AlBeON [R3m] | HSE06 | calculated direct band gap: 5.70 eV | theoretical density: 3.08 g cm⁻³ | formation energy ΔE_cp relative to the most competing phases: 192 meV/atom
dimorphite (As4S3) [Pnma] | HSE06 | calculated direct band gap: 2.89 eV
SrAlGeO3(BO3) [R-3] | HSE06 | calculated direct band gap: 5.72 eV
MgK2GeO4 [Pca2_1] | HSE06 | calculated direct band gap: 5.49 eV
MgBa2B3C3O9N3 [R3] | HSE06 | calculated direct band gap: 6.27 eV | calculated E_g^SOC: 6.24 eV | theoretical density: 3.78 g cm⁻³ | formation energy ΔE_cp relative to the most competing phases: 24 meV/atom
r-BS [R-3m] | HSE06 | calculated direct band gap: 4.28 eV
Au3Ag3Ge10P12 [R3m] | HSE06 | calculated direct band gap: 0.92 eV
Ga2AgLiSe4 [I-4] | HSE06+D3 | calculated direct band gap: 2.51 eV | theoretical density: 5.14 g cm⁻³ | formation energy ΔE_cp relative to the most competing phases: -1 meV/atom; vs experimental value: Li0.5Ag0.5GaSe2 (alloy, I-42d): band gap 2.2 eV
KI [Pm-3m] | HSE06 | calculated direct band gap: 4.82 eV; vs experimental value: KI (Fm-3m): band gap 6.3 eV (direct)
ZnSb2 [P4_32_12] | HSE06 | calculated direct band gap: 0.75 eV
cubic GeTe [Fm-3m] | HSE06 | calculated direct band gap: 0.42 eV
Be2La2O5 [C2/c] | HSE06 | calculated direct band gap: 5.70 eV | calculated E_g^SOC: 5.67 eV
Sn2HgMgAs4 [I-4] | HSE06 | calculated direct band gap: 0.46 eV
CsSn2I5 [C2/m] | HSE06 | calculated direct band gap: 1.33 eV | calculated E_g^SOC: 1.17 eV
AlNaO2 [I-42d] | HSE06 | calculated direct band gap: 6.07 eV
NiCu2GeO4 [P2/m] | r2SCAN+U | calculated direct band gap: 1.59 eV
Al3GaBa2S8 [Pm] | HSE06 | calculated direct band gap: 4.69 eV
Al3BS2 [P6_3/mmc] | HSE06 | calculated direct band gap: 2.09 eV | theoretical density: 2.20 g cm⁻³ | formation energy ΔE_cp relative to the most competing phases: -7 meV/atom
WO3 [Cc] | r2SCAN+U | calculated direct band gap: 3.72 eV; vs experimental value: WO3 (P21/c): smallest direct gap 3.5 eV (direct optical gap, photoelectrochemical)
CaSnN2 [Fd-3m] | HSE06 | calculated direct band gap: 2.89 eV; vs experimental value: CaSnN2 (R-3m): band gap 2.3 eV (UV-vis diffuse reflectance)
Cs4HgCdSn2 [Pmma] | HSE06 | calculated direct band gap: 0.62 eV
NiCo2Zr2YSb3 [Imm2] | HSE06 | calculated direct band gap: 1.55 eV
ThBaO3 [R3c] | HSE06 | calculated direct band gap: 5.30 eV | theoretical density: 7.58 g cm⁻³ | formation energy ΔE_cp relative to the most competing phases: 19 meV/atom; vs experimental value: ThBaO3 (phase not stated): density 7.66 g/cm³ (given as specific gravity)
LaThGe2MoN7 [Cmm2] | HSE06 | calculated direct band gap: 2.56 eV | calculated E_g^SOC: 2.53 eV | theoretical density: 6.78 g cm⁻³ | formation energy ΔE_cp relative to the most competing phases: 56 meV/atom
La4Ti3O12 [P31c] | r2SCANh | calculated direct band gap: 4.32 eV | calculated E_g^SOC: 4.31 eV | theoretical density: 6.21 g cm⁻³ | formation energy ΔE_cp relative to the most competing phases: 37 meV/atom; vs experimental value: La4Ti3O12 (R-3): band gap 3.95 eV (powder, diffuse reflectance onset)
TaAg3S4 [Pnma] | HSE06 | calculated direct band gap: 1.86 eV
CsW(O2)F5 [C2] | HSE06 | calculated direct band gap: 4.28 eV
TaDyN2Se [P3m1] | HSE06 (remark: 4f levels left out) | calculated direct band gap: 2.52 eV
GeSi2 [R-3] | HSE06+D3 | calculated direct band gap: 1.58 eV | theoretical density: 3.60 g cm⁻³ | formation energy ΔE_cp relative to the most competing phases: 206 meV/atom
MgSi2O5 [P2/c] | HSE06 | calculated direct band gap: 6.88 eV
PtOsTaYSb2 [Pmn2_1] | r²SCAN | calculated direct band gap: 1.48 eV
ordered Cs0.5K0.5I [P4/mmm] | HSE06 | calculated direct band gap: 4.91 eV